First-principles data

Ba$_{6}$SrCa$_{2}$Zn$_{3}$ (space group #35), (001)-plane biaxial strain: +3%
functional: HSE06 hybrid DFT
theoretical band gap: 0.00 eV

SrMgNBr (space group #166)
functional: DFT-LDA
theoretical band gap: 2.24 eV

lanthanum tungsten nitride (LaWN$_{3}$) (space group #63)
functional: DD-PBE0
theoretical band gap: 2.12 eV
lab value: LaWN3 (R3c): band gap 1.2 eV (powder)

ordered Bi$_{2}$Te$_{1.5}$S$_{1.5}$ (space group #31), strained +1.5% in shear between [010] and [100]
functional: TASK
theoretical band gap: 1.41 eV
lab value: unstrained Bi2Te1.5S1.5 (alloy, R-3m): band gap 0.2 eV (ARPES at 10-80 K)

SnPtS4 (space group P3m1), 1 + 1 superlattice
functional: rev-vdW-DF2
theoretical band gap: 0.68 eV

Rb$_{2}$PdO$_{2}$ (space group #36), same cell size and shape as K$_{2}$PdO$_{2}$
functional: r2SCAN0
theoretical band gap: 4.36 eV

YScCu$_{2}$O$_{2}$S$_{2}$ (space group #99)
functional: HSEsol
theoretical band gap: 2.55 eV

Sc4Mo4Sn3Ge (space group I4mm)
functional: HSE06 hybrid DFT
theoretical band gap: 0.00 eV

K$_{2}$CdF$_{6}$ (space group #225)
functional: HSE06 hybrid DFT
remark: doubtful: a missing or small moment may come from starting with too little spin, or none
theoretical band gap: 0.00 eV

ZrTiGeS$_{6}$ (space group #156)
functional: GW (G₀W₀@HSE06)
theoretical band gap: 1.16 eV

Au$_{3}$PS$_{4}$ (space group #31)
functional: r2SCAN meta-GGA
remark: doubtful: it relaxed to a cell whose proportions differ from the given one's by over 8%
theoretical band gap: 1.36 eV

Sr$_{2}$Mn$_{2}$OTe$_{2}$F$_{2}$ (space group #139), uniaxially strained by -0.5% along [110]
functional: EV93
theoretical band gap: 0.62 eV

Ga2Al3As5 (space group C2)
functional: HSE06 hybrid DFT
theoretical band gap: 2.11 eV

SrFe$_{2}$SiP (space group #107)
functional: GGA-PBEsol
theoretical band gap: 0.00 eV

tetragonal molybdenum(IV) oxide
functional: SCAN+rVV10
theoretical band gap: 0.00 eV

Hf$_{2}$AlN$_{3}$ (space group #71), same cell size and shape as Hf$_{2}$ZrN$_{3}$
functional: HSE06 hybrid DFT
theoretical band gap: 0.00 eV

LiCuSc$_{2}$Se$_{4}$ (space group #121), strained +3.6% in shear between [100] and [001]
functional: r2SCAN0
theoretical band gap: 3.49 eV

Li2RuIn (space group F-43m)
functional: HSE12
theoretical band gap: 0.00 eV

rhombohedral potassium metaniobate (space group #160), (11$\bar{2}$0)-plane biaxial strain: +2.4%
functional: AM05
theoretical band gap: 2.09 eV

BaMgO$_{2}$ (space group #152)
functional: CAM-B3LYP
theoretical band gap: 7.81 eV

ordered BaMg$_{0.5}$Cd$_{1.5}$Ge$_{2}$ (space group #21), (001)-plane biaxial strain: +1%
functional: PBEsol+D3(BJ)
theoretical band gap: 0.00 eV

WPt$_{2}$Cu (space group #47)
functional: r2SCAN+D3(BJ)-ATM
theoretical band gap: 0.00 eV

perovskite potassium zinc trifluoride (space group #221), at 15 GPa
functional: DFT-LDA
theoretical band gap: 4.10 eV

half-Heusler CuMgSb
functional: HSE06 hybrid DFT
theoretical band gap: 0.00 eV